Q: What does vdW-DF-C09 give for Pb7Bi3O2 (space group I4/mmm, tetragonal)?
A: The E_form is -0.3 eV per atom.

Task: estimate the PET-OMat-S (machine-learned potential) result for YZrN2 (space group P4/mmm).
Answer: E_form -1.8 eV per atom

Q: What does HSE06 give for Sc3Pd2Al3Ga (space group P-6, hexagonal)?
A: The E_form is -0.9 eV per atom.

Task: estimate the r²SCAN result for Cr3GaC2 (space group P63/mmc, hexagonal).
Answer: E_form -0.1 eV per atom

Q: What does RPA@PBEsol give for Cr3Co (space group Pm-3n, cubic) (remark: doubtful: it includes the strain energy of another functional's geometry)?
A: The E_form is 0.1 eV per atom.

Q: What does optPBE-vdW give for NbV3Se6Te2 (space group P3m1, trigonal)?
A: The E_form is -0.6 eV per atom.

Task: estimate the r²SCAN result for NaCrSe2 (space group P-3m1, trigonal).
Answer: E_form -1.1 eV per atom

Q: What does r²SCAN+SOC give for CsLi2I3 (space group P-4m2, tetragonal)?
A: The E_form is -1.6 eV per atom.

Q: What does r²SCAN+rVV10 give for MgSnZn2O4 (space group Pmm2, orthorhombic) (remark: doubtful: it includes the strain energy of another functional's geometry)?
A: The E_form is -1.9 eV per atom.

Task: estimate the HSE06 result for CoTi2Si2 (space group C2/m) (remark: doubtful: it includes the strain energy of another functional's geometry).
Answer: E_form -0.7 eV per atom

Task: estimate the r²SCAN result for UNi2 (space group Cmcm, orthorhombic) (remark: doubtful: it includes the strain energy of another functional's geometry).
Answer: E_form -0.1 eV per atom
When UNi2 (P63/mmc) is measured, the formation enthalpy is -113.7 kJ/mol (295 K, solution calorimetry in liquid aluminium).

Q: What does LDA give for Y5ScAl2O2 (space group Amm2) (remark: doubtful: it includes the strain energy of another functional's geometry)?
A: The E_form is -1.5 eV per atom.

Task: estimate the r²SCAN result for Sc3Ru2Ga (space group P4/mmm, tetragonal).
Answer: E_form -0.7 eV per atom

Task: estimate the HSE06 result for Cs3SO4F (space group P-43m).
Answer: E_form -2.1 eV per atom

Q: What does GGA-PBEsol give for FeZr2Ga2 (space group P4/mbm)?
A: The E_form is -0.5 eV per atom.

Task: estimate the GGA-PBEsol result for MgY3Al2 (space group P4/mmm).
Answer: E_form -0.3 eV per atom